* ordered Sc₀.₆In₀.₄N in R3̄m, No. 166, (0001) biaxial strain, ε_∥ = +1.5%, ε_⊥ = 0: MACE-MPA-0+D3(BJ) (machine-learned potential) elastic strain energy 8.126 meV atom⁻¹, mean in-plane stress σ_∥ (positive = tensile) 7.119 GPa
* TaMoSSe₃ in P3m1, No. 156: rev-vdW-DF2 enthalpy of formation -0.8 eV/atom
* wurtzite CdS in P6₃mc, No. 186: r²SCAN+SOC lowest optical phonon frequency at Γ (imaginary shown as negative) 42.39 cm⁻¹
* ordered Sn₀.₂₅Ge₀.₃₇₅Si₀.₃₇₅ in Cm, No. 8, -0.8% uniaxial strain parallel to [001]: LDA calculated E_g 0.0 eV
* ordered Sn₀.₁₂₅Ge₀.₈₇₅ in P3m1, No. 156: PBE cell volume per atom 25 Å3/atom
* WAg in Cmme, No. 67: r²SCAN+rVV10 (remark: doubtful: it includes the strain energy of another functional's geometry) enthalpy of formation 0.4 eV/atom
* KLiHI in P4mm, No. 99, (100) biaxial strain, ε_∥ = +3%, ε_⊥ = 0: HSE06@PBE calculated E_g 4.5 eV
* CoPdCu in P3̄m1, No. 164, (0001) biaxial strain, ε = -1.5%: WC net spin moment 0.6 μB/atom
* ordered Hf₀.₅Zr₀.₅O₂ in Cmmm, No. 65, under 8 GPa: GW (G₀W₀@LDA) calculated lowest direct band-gap energy E_dir 5.586 eV
* SrSc₂NbO₆ in R32, No. 155, under 3 GPa: PBE calculated E_g 0.0 eV
* AgAuTe in Cmcm: r²SCAN0 (remark: doubtful: the k-points may have missed a band edge, or a crossing of bands) calculated lowest direct band-gap energy E_dir 0.686 eV
* Hf₄BNS₂ in P3̄m1, No. 164, in the unit cell of Ti₄BNS₂: PBEsol (remark: doubtful) density of states N(E) averaged over approximately E_F ± 0.2 eV 0.102 states/eV per atom
* ordered Si₀.₅Sn₀.₅ in C2/c, No. 15, (001) biaxial strain, ε = -0.5%: revPBE calculated E_g 0.3 eV
* La4CoIn in F-43m: PBE unit-cell edge length a 14.15 Å
* RhCo₆Ni₅ in P3m1, No. 156: optB88-vdW density of states N(E) averaged over approximately E_F ± 0.4 eV 1.233 states/eV per atom, spin polarization near the Fermi level -55.24 %, largest atomic spin magnetic moment 1.652 μ_B
* La₂FeScO₆ in P4/mmm, No. 123: PBEsol enthalpy of formation -2.9 eV/atom
* V2MnCoP2 in R3m: PBE crystallographic density D_x 5.979 g/cm³, mean nearest-neighbor separation 2.296 Å, unit-cell edge length a 3.801 Å, lattice parameter c 18.49 Å, mean bond length between the P site and its 4 nearest neighbours 2.323 Å
* CdZn4Se5 in R3m, -1.5% biaxial strain in the (0001) plane: WC CBM effective mass 0.09 m₀
* ordered CuIn₀.₅Al₀.₅O₂ in P3̄m1, No. 164: WC CBM effective mass 0.50 m₀
* Cu₅NiSn₂ in Amm2, No. 38, (010) biaxial strain, ε_∥ = -3%, ε_⊥ = 0: PBEsol density of states N(E) averaged over approximately E_F ± 0.2 eV 0.375 states/eV per atom, mean in-plane stress σ_∥ (positive = tensile) -10.94 GPa
* BP in Fm-3m: PBEsol crystallographic density D_x 3.510 g/cm³, mean nearest-neighbor separation 2.146 Å, unit-cell edge length a 4.292 Å, smallest separation between any boron atom and another atom 2.146 Å; vs experiment: BP (F-43m): density = 2.9 g/cm³
* LiMnCu₂F₇ in P1̄, No. 2: PBE+U unit-cell edge length a 7.018 Å, cell parameter along the b axis 7.051 Å, lattice parameter c 7.169 Å
* wurtzite InN: B3LYP calculated E_g 1.0 eV; vs experiment: band gap = 0.7 eV (photoluminescence)
* TiInN₂ in C2/m, No. 12, -0.5% uniaxial strain parallel to [010]: MACE-MPA-0 (machine-learned potential) elastic strain energy 0.198 meV atom⁻¹, σ (uniaxial, tension positive) -1.151 GPa
* Li₂MnF₆ in P3̄1c, No. 163, +1.5% uniaxial strain parallel to [0001]: MACE-MPA-0 (machine-learned potential) elastic strain energy 0.470 meV atom⁻¹, σ (uniaxial, tension positive) 0.899 GPa
* SnGe₄C in P3m1, No. 156: PBE Debye temperature derived from elastic moduli 293.3 K
* PdAuGe₂ in Pmn2₁, No. 31: PET-OMAD-S (machine-learned potential) enthalpy of formation -0.2 eV/atom
* TiSnSe4 in P2/m, -2% biaxial strain in the (100) plane: PBE+D3(BJ) density of states N(E) averaged over approximately E_F ± 0.2 eV 0.271 states/eV per atom, elastic strain energy 5.739 meV atom⁻¹, mean in-plane stress σ_∥ (positive = tensile) -2.049 GPa
* Sc2Fe4O9 in P21/c: PBE+U largest atomic spin magnetic moment 4.250 μ_B
* C15 ZrMn2 in Fd-3m, spins ferromagnetic: r2SCAN density of states N(E) averaged over approximately E_F ± 0.2 eV 1.002 states/eV per atom, spin polarization near the Fermi level 33.08 %, largest atomic spin magnetic moment 1.778 μ_B
* HInO₂ in Pmn2₁, No. 31, -3% uniaxial strain parallel to [001]: PBEsol CBM effective mass 0.23 m₀
* ordered PtGe₀.₂₅Si₀.₇₅ in Pm, No. 6: PBEsol enthalpy of formation -0.7 eV/atom